## hexagonal LuV$_2$ in P6/mmm, no. 191
DFT-PBEsol results
V/N: 17.1 Å^3/atom

## orthorhombic Mg$_3$PbH$_2$ in Cmcm, no. 63
DFT-HSE06 results
D(E) averaged from about 0.4 eV below to about 0.4 eV above E$_F$: 0.061 states/eV per atom
Voigt–Reuss–Hill shear modulus: 25.56 GPa
VRH Young's modulus: 65.24 GPa
Voigt-Reuss-Hill Poisson ratio ν$_{VRH}$: 0.276
aggregate compressional wave velocity V$_P$: 4.126 km/s
transverse sound velocity v$_t$ of the polycrystalline aggregate: 2.295 km/s

## tetragonal Pb$_2$Cd$_2$SnS$_5$ in I4mm, no. 107, -0.5% (110) biaxial strain
DFT-PBEsol results
strain energy: 0.643 meV per atom
half-trace of the in-plane stress tensor (compression negative): -0.754 GPa

## tetragonal LiCd$_2$GaTe$_4$ in I-42m, no. 121, fixed LiCd$_2$InTe$_4$ cell
DFT-r2SCAN results
calculated minimum direct energy gap: 1.526 eV

## Hg2Cd4S3Se3 in P3m1, +1.6% biaxial strain in the (0001) plane
DFT-HSE06 results
strain along the (0001) plane normal: -1.313 %

## hexagonal Y$_2$Co$_6$Al$_3$B in P-6m2, no. 187
DFT-HSE06 results
D(E) averaged from about 0.4 eV below to about 0.4 eV above E$_F$: 0.299 states/eV per atom

## tetragonal Hf$_2$RuPdP$_2$ in I-42d, no. 122
PET-MAD-S 1.6 (machine-learned potential) results
formation energy: -0.83 eV atom⁻¹

## ScB4As5 in I-4
PET-MAD-S 1.6+D3(BJ) (machine-learned potential) results
formation energy: -0.02 eV atom⁻¹

## orthorhombic ScBiO$_4$ in Cmmm, no. 65, pressurized to 2 GPa
LMBJ results
hole effective mass (harmonic mean over directions): 2.118 m₀

## Nb3C4 in Immm
DFT-r2SCAN results
formation energy: 0.22 eV atom⁻¹

## trigonal Hf$_5$S$_3$Se$_6$Te in P3m1, no. 156
r2SCAN+rVV10 results
D(E) averaged from about 0.4 eV below to about 0.4 eV above E$_F$: 0.153 states/eV per atom

## trigonal MgCd$_2$ZnTe$_4$ in P3m1, no. 156
DFT-r2SCAN results
ρ$_{calc}$: 5.159 g/cm³
mean nearest-neighbour distance: 2.755 angstrom
cell length a: 4.529 angstrom
lattice constant c: 14.95 angstrom
avg. NN distance at the Cd site (4 neighbors): 2.820 angstrom

## tetragonal MnCoGa in I4mm, no. 107
DFT-PBEsol results
elastic stiffness constant C$_{12}$: 101.5 GPa
elastic stiffness constant C$_{13}$: 125.8 GPa
elastic stiffness constant C$_{33}$: 199.7 GPa
elastic stiffness constant C$_{44}$: 103.4 GPa
largest local magnetic moment (spin contribution): 2.932 Bohr magnetons
magnetocrystalline anisotropy K per atom (K > 0 for an easy axis): 0.048 meV per atom

## B2 VRu, P4/mmm starting geometry
PET-OMat-S (machine-learned potential) results
Voigt-Reuss-Hill Poisson ratio ν$_{VRH}$: 0.363
aggregate compressional wave velocity V$_P$: 5.850 km/s
transverse sound velocity v$_t$ of the polycrystalline aggregate: 2.716 km/s
Debye characteristic temperature from elastic data: 381.7 K

## monoclinic RhCuO$_3$ in C2/m, no. 12
DFT-r2SCAN results
remark: doubtful: the average over energy may be far from the value at the Fermi level itself, and can even change the other way
D(E) averaged from about 0.2 eV below to about 0.2 eV above E$_F$: 0.761 states/eV per atom

## trigonal Ga$_2$Al$_4$As$_5$P in P3m1, no. 156
DFT-r2SCAN results
ρ$_{calc}$: 4.029 g/cm³
mean nearest-neighbour distance: 2.431 angstrom
cell length a: 3.977 angstrom
lattice constant c: 19.65 angstrom
avg. NN distance at the As site (4 neighbors): 2.451 angstrom

## trigonal TaNbW$_2$Co$_8$ in P3m1, no. 156
WC results
D(E) averaged from about 0.4 eV below to about 0.4 eV above E$_F$: 1.489 states/eV per atom

## Ru3Pt2NiAl2 in P4/mmm
DFT-HSE06 results
D(E) averaged from about 0.2 eV below to about 0.2 eV above E$_F$: 0.632 states/eV per atom

## orthorhombic RuW$_3$Ni$_2$Ag$_2$Al$_8$ in Fmmm, no. 69
DFT-HSE06 results
D(E) averaged from about 0.4 eV below to about 0.4 eV above E$_F$: 0.323 states/eV per atom
Voigt–Reuss–Hill shear modulus: 72.59 GPa
VRH Young's modulus: 189.4 GPa
Voigt-Reuss-Hill Poisson ratio ν$_{VRH}$: 0.304
aggregate compressional wave velocity V$_P$: 5.453 km/s
transverse sound velocity v$_t$ of the polycrystalline aggregate: 2.892 km/s

## Ca2Fe2N3 in C2/m, -2.4% uniaxial strain along [010]
SCAN+rVV10 results
D(E) averaged from about 0.2 eV below to about 0.2 eV above E$_F$: 0.646 states/eV per atom

## monoclinic SnHg$_2$Zn$_3$Se$_6$ in C2, no. 5
DFT-HSE06 results
remark: doubtful: it includes the strain energy of another functional's geometry
formation energy: -0.37 eV atom⁻¹

## D0a NbNi$_3$, uniaxial strain ∥ [100]: -1%
DFT-HSE06 results
V/N: 11.9 Å^3/atom
expt.: unstrained NbNi3 (Pmmn): volume 12.32 Å³/atom (diffraction)

## trigonal Ti$_3$S$_4$Se$_2$ in P3m1, no. 156
r2SCAN+D3(BJ) results
D(E) averaged from about 0.2 eV below to about 0.2 eV above E$_F$: 0.290 states/eV per atom

## orthorhombic Cd$_3$Pb$_2$Se$_5$ in Imm2, no. 44
DFT-PBEsol results
hole effective mass (harmonic mean over directions): 0.837 m₀